Computed values

NbRuCoAl9 (R3) was studied in SOGGA, where its magnetic moment equals 0.1 μB/atom.

Within SOGGA, Cs2CrClBr5 (I4mm) (-1.2% biaxial strain in the (001) plane) is found to have a magnetic moment of 0.2 μB/atom.

FeIr3 (Pm-3m) (+0.75% uniaxial strain along [110]) was studied in OFR2, where its magnetic moment equals 0.0 μB/atom.

MnCo2In (Fm-3m) was studied in WC, where its magnetic moment equals 1.1 μB/atom.

Within LDA, FeSb2O6 (P-31c) is found to have a magnetic moment of 0.5 μB/atom.

Within PBEsol, H4FeO2Cl2 (C2/m) (+1.5% uniaxial strain along [001]) is found to have a magnetic moment of 0.4 μB/atom. When unstrained H4FeO2Cl2 (C2/m) is measured, the saturation moment per atom is 0.4722 μB (in a saturating field, 4 K, static-field magnetization).

Within r2SCAN, Sn2Cr3S8 (C2/m) is found to have a magnetic moment of 0.6 μB/atom.

Sc2MnGeO6 (R3) was studied in PBEsol, where its magnetic moment equals 0.5 μB/atom.

Within vdW-DF-C09, BaRhSbO6 (P-31c) (on the lattice of BaRhBiO6) is found to have a magnetic moment of 0.2 μB/atom.

Within HSE06+D3(BJ), NiGa2S4 (nickel thiogallate) (C2/m) (-4.5% biaxial strain in the (001) plane) is found to have a magnetic moment of 0.0 μB/atom.

Within LDA, Hf4Ir2Co (R-3m) is found to have a magnetic moment of 0.0 μB/atom.

Within mBEEF, V2CoNiSi2 (P-4m2) (+1% biaxial strain in the (001) plane) (remark: doubtful) is found to have a magnetic moment of 0.2 μB/atom.

Within HSE06, CrIr7 (Fm-3m) (+3% biaxial strain in the (111) plane) is found to have a magnetic moment of 0.2 μB/atom.

Within PBEsol, Fe5Pt4 (I4/mmm) (spins ferromagnetic) is found to have a magnetic moment of 1.7 μB/atom.

Mn2GeSn (P4/mmm) (on the lattice of Mn2GeAl) was studied in r2SCAN, where its magnetic moment equals 1.1 μB/atom.

alpha-O (C2/m) was studied in PBEsol+SOC, where its magnetic moment equals 1.0 μB/atom.

Within HSE03, Co3Ni2 (P4/mmm) (+2.25% biaxial strain in the (110) plane, other dimensions held) is found to have a magnetic moment of 1.4 μB/atom. Experimentally, unstrained Co0.6Ni0.4 (alloy, Fm-3m) has a saturation moment per atom of 1.33 μB.

Within PBEsol, NbCo4Mo5 (P4/mmm) is found to have a magnetic moment of 0.1 μB/atom.

Sr2FeTaO6 (P4/mmm) was studied in vdW-DF-cx, where its magnetic moment equals 0.4 μB/atom.

TaVSSe3 (P3m1) (on the lattice of TaSnSSe3) was studied in BEEF-vdW, where its magnetic moment equals 0.2 μB/atom.

CdMnSSe (Pmm2) (spins alternating (010) planes) was studied in PBEsol, where its magnetic moment equals 0.0 μB/atom.

Within HISS, SnFeH (Pmma) is found to have a magnetic moment of 0.7 μB/atom.

AgCr4MnSe8 (F-43m) was studied in sX-LDA, where its magnetic moment equals 1.1 μB/atom.

Within PBEsol, Nb3Co8Pt (P3m1) is found to have a magnetic moment of 0.1 μB/atom.

Within HISS, U2CoS5 (C2/c) (+1.5% biaxial strain in the (001) plane) is found to have a magnetic moment of 0.6 μB/atom.

Within WC, half-Heusler NiMnSb (F-43m) (+2.25% biaxial strain in the (001) plane) is found to have a magnetic moment of 1.3 μB/atom. Experiment gives unstrained NiMnSb (C1_b half-Heusler, F-43m) a saturation moment per atom of 1.33 μB.

Within AM05, double perovskite LiLa2RuO6 (+2% uniaxial strain along [100]) is found to have a magnetic moment of 0.3 μB/atom.

Within HSE06, CrMn3S6 (R-3) is found to have a magnetic moment of 0.9 μB/atom.

Within PBEsol, Co2Ir2NiAg (Amm2) is found to have a magnetic moment of 0.7 μB/atom.

Within PBEsol+SOC, Sc2CrCu9 (P4/mmm) is found to have a magnetic moment of 0.4 μB/atom.

C12H14MnN4O14 (P-1) (at 1.5 GPa) was studied in r2SCAN+rVV10+SOC, where its magnetic moment equals 0.1 μB/atom.

Within PBEsol, Fe7Ni (Cmmm) is found to have a magnetic moment of 2.0 μB/atom.